{"formula": "Ge1 Ru2", "sg": "P-62m", "xc": "PET-OMAD-S (machine-learned potential)", "bulk modulus [GPa]": 236}
{"formula": "Ga3 La1 Pt1", "sg": "I4mm", "xc": "PET-OMAD-S (machine-learned potential)", "bulk modulus [GPa]": 91}
{"formula": "NaAlSbH", "sg": "P63mc", "xc": "PET-OMat-S (machine-learned potential)", "bulk modulus [GPa]": 26}
{"formula": "Ca1 O3 Zr1", "sg": "R-3", "xc": "DFT-HSE06", "bulk modulus [GPa]": 137, "measured": "Ca1 O3 Zr1 (Pnma): bulk modulus 154 GPa (high-pressure diffraction)"}
{"formula": "Sn6SiO8", "sg": "F-43m", "xc": "DFT (LDA)", "bulk modulus [GPa]": 50}
{"formula": "Cl5 H2 In1", "sg": "P1", "xc": "PET-OMAD-S+D3(BJ) (machine-learned potential)", "bulk modulus [GPa]": 7}
{"formula": "N2 P1 W3", "sg": "R32", "xc": "PET-OMAD-S (machine-learned potential)", "bulk modulus [GPa]": 286}
{"formula": "Ca1 O3 Sn1", "sg": "Cmcm", "xc": "DFT-r2SCAN", "bulk modulus [GPa]": 150, "measured": "Ca1 O3 Sn1 (Pnma): bulk modulus 163 GPa (high-pressure diffraction)"}
{"formula": "Al5P2AsN2", "sg": "I-4m2", "xc": "DFT-PBEsol", "bulk modulus [GPa]": 115}
{"formula": "Ba1 Ga2 O6 Pb1", "sg": "R-3", "xc": "DFT-PBEsol", "bulk modulus [GPa]": 98}
{"formula": "MgAl2Te4", "sg": "I-4", "xc": "N12", "bulk modulus [GPa]": 28}
{"formula": "Cu1 In1 Se2", "sg": "P3m1", "xc": "DFT-r2SCAN", "bulk modulus [GPa]": 57, "measured": "Cu1 In1 Se2 (chalcopyrite, I-42d): bulk modulus 48 GPa"}